Task: estimate the PBE+D3(BJ) result for Sn3S5Se [P3m1].
Answer: elastic stiffness c13 14.18 GPa, elastic stiffness c33 30.30 GPa, elastic stiffness c44 11.21 GPa and isotropic Poisson ratio (VRH) 0.237

Task: estimate the DFT-PBEsol result for tungsten [Fm-3m].
Answer: ρ 19.10 g/cm3, average nearest-neighbor distance 2.828 Å, lattice constant a 3.999 Å and average of the 12 shortest interatomic distances from the W site 2.828 Å
Experiment gives W (Im-3m) a density of 19.3 g/cm³ (bulk). Experiment gives W (γ (fcc, A1), Fm-3m) a = 4.13 Å (film, 298 K).

Task: estimate the DFT-PBE result for IrCo2Ni [Pmmm] (remark: not the ground state).
Answer: calculated energy gap 0.00 eV

Task: estimate the MACE-MPA-0+D3(BJ) (machine-learned potential) result for AlGa2N3 [P3m1] (+4.5% biaxial strain in the (0001) plane).
Answer: average volume per atom 11.9 A^3/atom

Q: What does SevenNet-0 (machine-learned potential) give for a 2D form of niobium dioxide?
A: The in-plane ⟨Y2D⟩ is 109.6 N/m.

Q: What does PBEsol+D3(BJ) give for bismuth antimonide [P4/mmm] (started as Pm) (remark: doubtful: it includes the strain energy of another functional's geometry)?
A: The total energy with respect to the P4/mmm structure is 0.02 meV per atom.

Q: What does SevenNet-0 (machine-learned potential) give for CsCl-type OsTi?
A: The average volume per atom is 14.9 A^3/atom.
Experimentally, it has a volume of 14.47 Å³/atom (diffraction).

Q: What does DFT (LDA) give for SnMoSe4 [P-6m2] (at 6 GPa)?
A: The density of states at the Fermi level is 0.343 states/eV per atom.

Q: What does DFT-r2SCAN give for Mo3WSi8 [C2/m] (-0.8% biaxial strain in the (001) plane)?
A: The lattice constant a is 8.380 Å, the lattice parameter b is 3.180 Å, the c-axis length is 12.43 Å, the ρ is 7.286 g/cm3, the average nearest-neighbor distance is 2.572 Å and the minimum distance from Si to its nearest neighbors is 2.561 Å.

Q: What does DFT-PBE give for TiZr2N3 [C2/m] (-0.8% uniaxial strain along [010])?
A: The d_max from N to its first coordination shell is 2.303 Å and the mean strain normal to the load axis is 0.210 %.

Task: estimate the DFT-PBE result for Ge2COS [Cc] (-1.5% biaxial strain in the (001) plane).
Answer: lattice constant a 9.617 Å, lattice parameter b 6.401 Å, c-axis length 5.757 Å, ρ 3.850 g/cm3, average nearest-neighbor distance 1.914 Å and minimum distance from C to its nearest neighbors 1.859 Å

Task: estimate the DFT-HSE06 result for Mo2SSe3 [P-3m1] (P-3m1 order with 20% unlike pairs) (remark: doubtful: it includes the strain energy of another functional's geometry).
Answer: energy relative to the P3m1 ordering 0.938 meV per atom

Q: What does MACE-MPA-0 (machine-learned potential) give for NiMo3Ti2 [Cm]?
A: The average volume per atom is 15.3 A^3/atom.

Q: What does DFT-r2SCAN give for Nb3Ta2N5 [C2/m] (at 12 GPa)?
A: The d_max from N to its first coordination shell is 2.309 Å and the relative volume variation is -3.412 %.

Task: estimate the AM05 result for VNbIr2O8 [Pmmm].
Answer: N(E) within ~0.4 eV of EF 0.494 states/eV per atom and maximum local spin moment 0.000 Bohr magnetons

Q: What does DFT-PBEsol give for VTlCs4P4 [I222] (remark: doubtful: it includes the strain energy of another functional's geometry)?
A: The E_f is -0.34 eV atom⁻¹.

Q: What does DFT-PBE give for Ba2LaNbO6 [C2/m] (+2% biaxial strain in the (100) plane, other dimensions held)?
A: The calculated Eg^dir is 3.091 eV.

Task: estimate the PET-OMAD-S (machine-learned potential) result for SnPb [R-3m] (started as R3m) (remark: doubtful: it relaxed to a cell whose proportions differ from the given one's by over 8%).
Answer: E_f 0.10 eV atom⁻¹

Task: estimate the DFT-r2SCAN result for HfAl2BaO6 [P4/mmm].
Answer: average volume per atom 10.4 A^3/atom

Q: What does HSEsol give for TiZrCa2O6 [P4/mmm]?
A: The calculated Eg^dir is 3.461 eV.

Task: estimate the DFT-PBEsol result for ZnCdS2 [R3m].
Answer: ρ 4.580 g/cm3, average nearest-neighbor distance 2.371 Å, lattice constant a 3.941 Å, c-axis length 19.56 Å and average of the 4 shortest interatomic distances from the S site 2.427 Å

Q: What does DFT-r2SCAN give for zirconium mononitride [P63/mmc] (-1.5% biaxial strain in the (11-20) plane, other dimensions held) (remark: doubtful)?
A: The Fermi-surface average of vF is 4.792 10⁵ m/s.

Q: What does DFT-PBEsol give for NbTiSr2O6 [P4/mmm]?
A: The E_f is -3.11 eV atom⁻¹.

Task: estimate the SevenNet-0 (machine-learned potential) result for InCdYO4 [R3m] (remark: without LO-TO splitting).
Answer: highest-frequency Γ mode without LO–TO splitting 588 1/cm

Task: estimate the MACE-MPA-0 (machine-learned potential) result for CoFeB2 [Cc].
Answer: incompressibility 260 GPa

Task: estimate the revTPSS result for MoTi2Hf3N6 [Pm] (-1.6% biaxial strain in the (010) plane).
Answer: calculated energy gap 0.00 eV

Q: What does DFT-PBE give for B11 CuTi?
A: The E_f is -0.14 eV atom⁻¹.
Experimentally, CuTi (P4/nmm) has a formation enthalpy of -22.2 kJ/mol, or -0.115 eV/atom (powder, calorimetry).

Q: What does rigid-ion Morse (force field) give for GeSi3O8 [C2] (-1.6% biaxial strain in the (001) plane)?
A: The strain energy is 1.058 meV per atom and the average in-plane stress (σxx + σyy)/2 (tensile > 0) is -0.786 GPa.

Task: estimate the PET-MAD-S 1.6 (machine-learned potential) result for InTe2 [P-3m1] (-2% biaxial strain in the (001) plane).
Answer: average in-plane stress (σxx + σyy)/2 (tensile > 0) -1.374 GPa

Task: estimate the DFT-r2SCAN result for cubic lutetium dihydride.
Answer: incompressibility 100 GPa

Q: What does DFT-PBEsol give for Ga3YN4 [Pm-3m]?
A: The average volume per atom is 11.1 A^3/atom.

Task: estimate the DFT-PBE result for ferroelectric lithium tantalate (-2.4% biaxial strain in the (0001) plane).
Answer: calculated energy gap 3.77 eV
Measurements on unstrained LiTaO3 (R3c) find a band gap of 4.64 eV (optical absorption edge).